WC predicts that ordered Ta0.25Nb0.75As0.5Sb0.5 (space group No. 25) has a calculated band gap of 0.00 eV.
PBE+U predicts that TiSnSi2O8 (space group Immm) (on the lattice of SnGeSi2O8) has a calculated band gap of 2.48 eV.
HSE06 hybrid DFT predicts that B2 ScRh (space group Pm-3m) has a calculated band gap of 0.00 eV. When ScRh (Pm-3m) is measured, the band gap is 0 eV (CsCl type, a metal, no gap).
HSE06 hybrid DFT predicts that ordered Sn0.625Ge0.375O (space group No. 8) has a calculated band gap of 2.46 eV.
DFT (PBE) predicts that ordered Cd0.6Zn0.4S0.6Se0.4 (space group No. 8) has a calculated band gap of 1.01 eV.
PBE0 predicts that Sb2SSeTe (space group No. 160) (-0.75% isotropic strain within the (0001) plane) (remark: doubtful: the step to a band edge, which was taken from another method's bands, may not hold here) has a calculated band gap of 0.86 eV.
DFT-LDA gives a sheet of VSnSe4 (-1% uniaxial strain along a shortest lattice vector) a calculated band gap of 0.00 eV.
HSE06@PBE predicts that NbSe2Br2 (space group No. 12) has a calculated band gap of 1.23 eV.
HSE06 hybrid DFT predicts that PbBeS2 (space group No. 187) has a calculated band gap of 1.68 eV.
GW (G0W0 from PBE) predicts that Ca2NH (space group No. 164) ([11-20], [1-100] shear strain component = +4.5%) has a calculated band gap of 2.37 eV.
LAK gives inverse perovskite Ca3SnO (remark: doubtful: so small a gap may close between the k-points) a calculated band gap of 0.08 eV.
DFT (PBEsol) gives Si8C7Ge (space group No. 6) (under biaxial strain of +2% in the (100) plane, other dimensions fixed) a calculated band gap of 0.00 eV.
HSEsol predicts that Al2AsBi (space group No. 156) (lattice parameters set to Al2AsSb values) has a calculated band gap of 0.26 eV.
HSE06 hybrid DFT predicts that an atomically thin sheet of PbCl2 (uniaxial Δa/a0 = -0.5%, with a the shortest lattice vector) has a calculated band gap of 4.05 eV.
HSEsol gives ordered Ge0.75Si0.25 (space group No. 160) (+1.2% isotropic strain within the (11-20) plane) (remark: doubtful: the step to a band edge, which was taken from another method's bands, may not hold here) a calculated band gap of 0.72 eV.
AM05 gives B20 MnSi (+1.6% [111] uniaxial strain) a calculated band gap of 0.00 eV. Measurements on unstrained MnSi (P213) find a band gap of 0 eV (a metal, no gap).
GW (G0W0 from PBE) gives ordered W0.5Mo0.5SSe (space group No. 6) (+3% isotropic strain within the (001) plane) a calculated band gap of 1.00 eV. As measured, W0.5Mo0.5SSe (alloy, P63/mmc) has an optical gap of 1.74 eV (nanostructure, UV-Vis absorbance).
SCAN predicts that TaO2 (space group Pa-3) has a calculated band gap of 0.00 eV. Measurements on TaO2 (P42/mnm) find a band gap of 0.3 eV (film, spectroscopic ellipsometry).
HSE06@PBE gives ordered SrHf0.5Zr0.5O3 (space group No. 87) a calculated band gap of 5.65 eV.
DFT (PBEsol) predicts that ordered Cd0.75Zn0.25S (space group No. 215) (-0.5% isotropic strain within the (001) plane) has a calculated band gap of 1.20 eV.
vdW-DF2 gives rock-salt ZrN (space group Fm-3m) (+1.5% biaxial strain in the (001) plane) a calculated band gap of 0.00 eV. Experiment gives unstrained ZrN (Fm-3m) a band gap of 0 eV (a metal, no gap).
DFT (PBE) predicts that Zr4Co7Ge6 (space group No. 229) (ε = +1% along [001], all other strain components zero) has a calculated band gap of 0.00 eV.
HSE06 hybrid DFT gives Cs2AgInBr3Cl3 (space group No. 42) a calculated band gap of 1.61 eV.
PBE0@PBE predicts that Ga5AlP6 (space group No. 8) (-1% isotropic strain within the (001) plane) has a calculated band gap of 2.83 eV.